First-principles data

According to DFT (r2SCAN), Mg3Ta6O11 [P-3m1, no. 164] has a calculated spin-orbit-corrected direct band-gap energy of 1.06 eV. According to r2SCAN+rVV10, Ge3Te2Se [P3m1, no. 156] has a calculated spin-orbit-corrected direct band-gap energy of 0.67 eV. At the DFT (r2SCAN) level, ordered Hf0.25Zr0.75O2 [P1, no. 1] shows a calculated spin-orbit-corrected direct band-gap energy of 4.61 eV. At the DFT (r2SCAN) level, CaSnO3 [Pnma, no. 62] shows a calculated spin-orbit-corrected direct band-gap energy of 3.37 eV. According to DFT (r2SCAN), Sr2GaSbO6 [Fm-3m, no. 225] has a calculated spin-orbit-corrected direct band-gap energy of 1.94 eV. At the DFT (r2SCAN) level, BiTaO4 [P-1, no. 2] shows a calculated spin-orbit-corrected direct band-gap energy of 3.05 eV. Measurements on it find a band gap of 2.77 eV (powder, UV-visible diffuse reflectance). According to DFT (r2SCAN), arsenopyrite-type RuSbTe has a calculated spin-orbit-corrected direct band-gap energy of 0.87 eV. In experiments on it, the band gap is 0.5 eV. At the DFT (r2SCAN) level, BaAl4Sb2O12 [I4/m, no. 87] shows a calculated spin-orbit-corrected direct band-gap energy of 4.39 eV.